formula	space group	system	method	volume [Å³ per atom]	experiment
monoclinic PbMoCl6	C2	-	r2SCAN+U+rVV10	27.7	-
monoclinic SiB2O5	C2	-	PBE	23.2	-
rock-salt LaP	Fm-3m	-	r2SCAN	28.0	volume 27.34 Å³/atom (diffraction)
monoclinic palladium chloride (PdCl2)	C2/m	spin polarisation off	r2SCAN+rVV10	22.9	PdCl2 (Pnnm): volume 23.33 Å³/atom (diffraction)